Task: estimate the PBEsol result for GST124 (space group R-3m) (under biaxial strain of +2.4% in the (0001) plane, other dimensions fixed).
Answer: strain-induced change in total energy 11.31 meV per atom and average in-plane stress (tensile positive) 2.476 GPa

Q: What does PBEsol give for a 2D sheet of aluminum monoselenide?
A: The electron affinity is 3.94 eV.

Q: What does PBEsol give for silver indium telluride (space group P-4m2) (under 1.5 GPa)?
A: The volume is 32.7 Å3/atom.
Experiment gives AgInTe2 (I-42d) at ambient pressure a volume of 33.02 Å³/atom (diffraction).

Q: What does PBE give for spinel germanium nitride?
A: The theoretical Eg (direct) is 2.252 eV.

Task: estimate the PBEsol result for DyPtBi (space group F-43m) (+2.4% (001) biaxial strain).
Answer: magnetization M 1.61 μ_B/atom

Q: What does PBE give for tantalum (space group Im-3m)?
A: The bulk modulus B is 195 GPa.
In the lab, it shows a bulk modulus of 197 GPa (polycrystal, 293 K).

Q: What does Tersoff (force field) give for ordered Si0.5Ge0.5 (space group Pm) (-1% [001] uniaxial strain)?
A: The strain-induced change in total energy is 0.958 meV per atom and the uniaxial stress (tension positive) is -1.435 GPa.

Task: estimate the PW91 result for ZnFeO2 (space group P4/mmm) (remark: doubtful: it includes the strain energy of another functional's geometry).
Answer: formation energy from the elements -1.03 eV atom⁻¹